With GGA-PBE, we obtain for cesium hydrogen sulfate (No. 14) (-1.5% (100) biaxial strain, out-of-plane dimension fixed) an elastic strain energy of 1.450 meV atom⁻¹ and a half-trace of the in-plane stress tensor (compression negative) of -0.516 GPa.
With r²SCAN, we obtain for WTaSSe$_3$ (P3m1, No. 156) (uniaxial strain ∥ [11$\bar{2}$0]: -3%, transverse dimensions constant) an electronic DOS in a window of about ±0.2 eV centered on the Fermi energy of 0.422 states/eV per atom.
Calculations on 1T-TiSe2 (P-3m1) (at 4.5 GPa) with GFN1-xTB (tight binding) (remark: doubtful: it relaxed to a cell whose proportions differ from the given one's by over 8%) yield a mean atomic volume of 18 Å^3/atom. In experiments on TiSe2 (P-3m1) at ambient pressure, the volume is 21.80 Å³/atom (diffraction).
Calculations on SnTiSe$_4$ (P2/m, No. 10) ((100)-plane biaxial strain: -1%) with r2SCAN+D3(BJ) yield a calculated bandgap energy of 0.0 eV.
Calculations on HCdOCl (P6$_3$mc, No. 186) with HSE06@PBE yield a calculated bandgap energy of 3.8 eV.
With GGA-PBEsol, we obtain for Pd5CuSn6 (P-3m1) a lowest optical phonon frequency at Γ (imaginary shown as negative) of 49.78 cm⁻¹.
With PET-MAD-S 1.6 (machine-learned potential), we obtain for Al7CCl12 (R-3) a lowest optical phonon frequency at Γ (imaginary shown as negative) of -466.6 cm⁻¹.
Calculations on Ag3Cu3Pb2 (Pmm2) (on the lattice of Ag3Cu3Sn2) with RPBE yield an electronic DOS in a window of about ±0.2 eV centered on the Fermi energy of 0.246 states/eV per atom.
Calculations on InAgSe$_2$ (R$\bar{3}$m, No. 166) (uniaxial strain ∥ [1$\bar{1}$00]: +2.4%, transverse dimensions constant) with LDA yield an electronic DOS in a window of about ±0.2 eV centered on the Fermi energy of 0.379 states/eV per atom and an average v$_F$ of 4.785 10⁵ m/s.
Calculations on WVN$_2$ (Imm2, No. 44) (uniaxially strained by +0.8% along [001]) with MACE-MPA-0 (machine-learned potential) yield a mean atomic volume of 9 Å^3/atom.
With GGA-PBEsol, we obtain for Mo$_3$Hf$_3$C$_2$N$_4$ (P$\bar{3}$m1, No. 164) (at 20 GPa) a mean atomic volume of 10 Å^3/atom.
Calculations on PtPd4 (R-3m) (+2% uniaxial strain along [0001]) with rev-vdW-DF2 yield an electronic DOS in a window of about ±0.2 eV centered on the Fermi energy of 1.975 states/eV per atom.
With LDA, we obtain for diamond cubic Si (Fd$\bar{3}$m, No. 227) a Hill-averaged shear modulus G$_H$ of 62.93 GPa, a Young's modulus E in the Hill approximation of 154.9 GPa, an elastic tensor component C$_{11}$ of 159.8 GPa, an elastic tensor component C$_{12}$ of 63.96 GPa and an elastic tensor component C$_{44}$ of 75.50 GPa. Measurements on Si (Fd-3m) find a shear modulus of 66.5 GPa, a Young's modulus of 165 GPa (bulk), a C11 of 165.77 GPa (diamond, 298 K, p-type, 410 ohm cm, ultrasound), a C12 of 63.9 GPa (diamond, 300 K) and a C44 of 80 GPa (cubic).
Calculations on Al$_2$CuAg (Pmmm, No. 47) (at the lattice parameters of AgCuIn$_2$) with GGA-PBEsol yield an electronic DOS in a window of about ±0.2 eV centered on the Fermi energy of 0.364 states/eV per atom and an average v$_F$ of 9.077 10⁵ m/s.
With PET-OMAD-S (machine-learned potential), we obtain for TiS (P$\bar{6}$m2, No. 187) (uniaxially strained by -2% along [0001]) an elastic strain energy of 4.997 meV atom⁻¹ and a σ$_{uniaxial}$ (tensile > 0) of -5.712 GPa.
With CHGNet 0.3.0 (machine-learned potential), we obtain for L10 FePt (P4/mmm) (at 10 GPa) a mean atomic volume of 13 Å^3/atom. When FePt (P4/mmm) at ambient pressure is measured, the volume is 13.70 Å³/atom (diffraction).
With GGA-PBEsol, we obtain for MnMo (Cmmm, No. 65) (uniaxially strained by -1% along [100]) a cell parameter a of 3.039 Å, a b of 4.244 Å, a c of 4.086 Å, a density of 9.506 g/cm3, an average nearest-neighbour interatomic distance of 2.546 Å and a smallest first-neighbour distance of manganese of 2.546 Å.
With PET-OMat-S (machine-learned potential), we obtain for V3Pb (P63/mmc) (+0.5% biaxial strain in the (0001) plane) a mean atomic volume of 17 Å^3/atom. As measured, unstrained V3Pb (Pm-3n) has a volume of 15.04 Å³/atom (diffraction).
With rev-vdW-DF2, we obtain for Ge$_3$C (P3m1, No. 156) (sheared by +2.25% between the [11$\bar{2}$0] and [1$\bar{1}$00] axes) an electronic DOS in a window of about ±0.2 eV centered on the Fermi energy of 0.120 states/eV per atom, an elastic strain energy of 1.420 meV atom⁻¹ and a shear stress component of 1.120 GPa.
Calculations on a 2D sheet of MnPS$_3$ (biaxial in-plane strain ε = -0.75%) with GGA-PBE yield a total magnetic moment per atom of 1.0 μB/atom.
Calculations on TaTi$_3$O$_8$ (P2/m, No. 10) with MACE-MPA-0 (machine-learned potential) (remark: without LO-TO splitting) yield a highest Γ-point phonon frequency of 683 cm⁻¹.
With GGA-PBE, we obtain for Zn$_3$ScB (Pm$\bar{3}$m, No. 221) (remark: without LO-TO splitting) a highest Γ-point phonon frequency of 513 cm⁻¹.
Calculations on Y$_2$Sc$_3$N$_5$ (R$\bar{3}$m, No. 166) with GGA-PBEsol yield a lowest optical phonon frequency at Γ (imaginary shown as negative) of 102.3 cm⁻¹.
Calculations on Ge$_3$C$_2$ (Imm2, No. 44) (at 4 GPa) with rev-vdW-DF2 yield a largest C–ligand distance in the first coordination shell of 1.936 Å and a ΔV/V of -3.549 %.
With GGA-PBEsol, we obtain for Mo$_3$Si (Pm$\bar{3}$n, No. 223) (at the lattice parameters of Cr$_3$Si) an average nearest-neighbour interatomic distance of 2.298 Å and an average distance from the Mo site to its 14 nearest neighbors of 2.594 Å.
Calculations on orthorhombic MoGe$_2$ (uniaxially strained by +1.2% along [100]) with PET-OMAD-S (machine-learned potential) yield an elastic strain energy of 1.284 meV atom⁻¹ and a σ$_{uniaxial}$ (tensile > 0) of 2.337 GPa.
With r2SCAN+rVV10, we obtain for Sb$_2$Te$_3$ (R$\bar{3}$m, No. 166) ((0001)-plane biaxial strain: -1%) an elastic strain energy of 1.644 meV atom⁻¹ and a half-trace of the in-plane stress tensor (compression negative) of -0.783 GPa.
With r²SCAN, we obtain for rutile SnO$_2$ (remark: doubtful) an average nearest-neighbour interatomic distance of 2.059 Å and an average distance from the Sn site to its 6 nearest neighbors of 2.064 Å.
With GGA-PBE, we obtain for NaLiTi4O6 (P-3m1) a mean atomic volume of 10 Å^3/atom.
With PET-OMat-S (machine-learned potential), we obtain for Ni$_3$Pd$_3$CoMn (P$\bar{4}$m2, No. 115) ((100)-plane biaxial strain: +3%) an elastic strain energy of 10.31 meV atom⁻¹ and a half-trace of the in-plane stress tensor (compression negative) of 3.902 GPa.
Calculations on a 2D sheet of ZrHfSe$_4$ (+2% uniaxial strain along the shortest lattice vector) with LDA (remark: doubtful: the gap is so narrow that the bands may be inverted) yield an effective mass of electrons of 0.28 m_e.
With LAK, we obtain for Sn$_7$In$_5$ (I4mm, No. 107) an electronic DOS in a window of about ±0.4 eV centered on the Fermi energy of 0.483 states/eV per atom.